Ba2RhVO6 (Fm-3m); HSE; theoretical direct band gap: 1.715 eV
beta-cristobalite-type GeO₂ (I4̄2d), biaxial ε_∥ = +1%, (001) plane; GGA-PBEsol; volume per atom: 16.3 Å³/atom; vs observed: unstrained GeO2 (P42/mnm): volume = 9.21 Å³/atom (diffraction)
orthorhombic CSe (Pnma), at 1 GPa; rVV10; volume per atom: 23.1 Å³/atom
monoclinic Sr₂Lu₂Cu₂Se₃S₃ (Cm), +3% uniaxial deformation along [010]; r²SCAN; lowest q = 0 optical phonon frequency ν_opt (minus sign if imaginary): 52.11 cm⁻¹; average high-frequency dielectric constant: 6.364; orientationally averaged refractive index in the long-wavelength limit: 2.523
rhombohedral InSbTe₃ (R3m); r2SCAN+D3(BJ); unit cell dimension a: 4.275 Å; unit cell dimension c: 30.41 Å; density ρ: 6.411 g/cm^3; mean NN distance: 2.970 Å; distance from indium to the closest atom in its first coordination shell: 2.885 Å; first-shell In bond distance (max.): 3.118 Å
monoclinic ordered PbS₀.₆Se₀.₄ (C2/m); PBEsol+SOC (remark: doubtful: it includes the strain energy of another functional's geometry); formation energy per atom: -0.48 eV atom⁻¹
HgMnSSe (Cm); TASK (remark: not the ground state); magnetic moment: 1.25 μ_B/atom
rhombohedral LiThNS (R3̄m); r²SCAN; formation energy per atom: -2.00 eV atom⁻¹
wurtzite CdO, +1% uniaxial deformation along [11̄00]; GGA-PBEsol (remark: without LO-TO splitting); highest phonon wavenumber at q = 0 (without LO–TO splitting): 429 cm⁻¹; vs observed: unstrained CdO (rocksalt, Fm-3m): highest zone-centre phonon = 262 cm⁻¹ (infrared measurements)
orthorhombic Al₃P₂As (Pmn2₁); PET-OMAD-S (machine-learned potential); compression modulus: 78 GPa
LaPtNiGa (R3m); LDA; volume per atom: 18.7 Å³/atom
tetragonal Co₂AlSi (P4/mmm); LDA (VWN); magnetic moment: 0.24 μ_B/atom
orthorhombic ordered Mg₀.₈Zn₀.₂O (Immm), biaxial ε_∥ = -1%, (010) plane; GGA-PBEsol (remark: without LO-TO splitting); highest phonon wavenumber at q = 0 (without LO–TO splitting): 626 cm⁻¹
tetragonal InGaAl₂N₄ (P4̄2m), (001) biaxial strain, ε_∥ = +2%, ε_⊥ = 0; r²SCAN; mean NN distance: 1.970 Å; distance from indium to the closest atom in its first coordination shell: 2.141 Å; first-shell In bond distance (max.): 2.141 Å
rhombohedral SrMgAuAg (R3m); MS-PBEl; theoretical electronic band gap: 0.00 eV
orthorhombic TiMoN (Imma); GGA-PBEsol; compression modulus: 232 GPa
tetragonal Y₄Au₃Li (P4/mmm), biaxial ε_∥ = -1.2%, (001) plane; r²SCAN; strain perpendicular to the (001) plane: 1.111 %
tetragonal CaAg₂Ge₂ (I4/mmm), lattice parameters set to CaNi₂Ge₂ values; GGA-PBEsol; density of states within about 0.2 eV of the Fermi energy: 0.239 states/eV per atom; Drude plasma energy ħω_p averaged over directions: 6.065 eV; unscreened plasma energy in the basal plane: 5.680 eV; ω_p ∥ c: 6.770 eV; product of resistivity and electron mean free path, averaged over directions: 13.45 10⁻¹⁶ Ω m²; in-plane ρ_0 × λ (⊥ c): 15.28 10⁻¹⁶ Ω m²
tetragonal HfPdNi₂Ge₂ (P4mm), (001) biaxial strain, ε_∥ = +3%, ε_⊥ = 0; r²SCAN; elastic strain energy: 23.57 meV atom⁻¹; direction-averaged in-plane stress σ_ip (positive for tension): 7.904 GPa
cubic LiZrPtIn (F4̄3m); vdW-DF3-opt2; harmonic mean of the directional hole effective masses: 0.744 m₀; Hill-averaged shear modulus G_H: 64.57 GPa; modulus of elasticity (Hill average): 165.6 GPa; c11: 175.9 GPa; c12: 101.8 GPa
InLuZn (P-62m); SevenNet-l3i5 (machine-learned potential) (remark: without LO-TO splitting); highest phonon wavenumber at q = 0 (without LO–TO splitting): 160 cm⁻¹
orthorhombic SrLaAuS₃ (Cmcm); vdW-DF (remark: doubtful: it includes the strain energy of another functional's geometry); formation energy per atom: -1.80 eV atom⁻¹
rhombohedral MnHfF₆ (R3̄); AM05; formation energy per atom: -3.24 eV atom⁻¹
Cd4ZnSeTe4 (I-4m2), -1.5% biaxial strain in the (001) plane; r²SCAN (remark: without LO-TO splitting); highest phonon wavenumber at q = 0 (without LO–TO splitting): 187 cm⁻¹
monoclinic LuAgS₂ (C2); r²SCAN; lowest q = 0 optical phonon frequency ν_opt (minus sign if imaginary): 37.58 cm⁻¹; isotropic average of the lattice thermal conductivity tensor at 300 K: 1.067 W/(m K); isotopically pure lattice thermal conductivity κ_pure at 300 K, averaged over x, y and z: 1.068 W/(m K)
Al2BAs3 (I-4m2), -0.75% biaxial strain in the (001) plane; DSH; theoretical electronic band gap: 1.61 eV
ScCu2YO4 (P-3m1); rev-vdW-DF2; electron effective mass m*: 1.00 m₀
cubic Sr₃PBr₃ (Pm3̄m); HSE; volume per atom: 34.1 Å³/atom
monoclinic Al₄GeO₈ (C2/m), +1% uniaxial deformation along [100]; rigid-ion Morse (force field); volume per atom: 9.6 Å³/atom
rhombohedral Al₇P₅As₂ (R3m); r²SCAN; volume per atom: 21.2 Å³/atom
Mn2SnO4 (Cmmm); GGA-PBEsol; volume per atom: 12.4 Å³/atom
orthorhombic HfPd₂ (Immm), lattice parameters set to TaPd₂ values; LDA; theoretical electronic band gap: 0.00 eV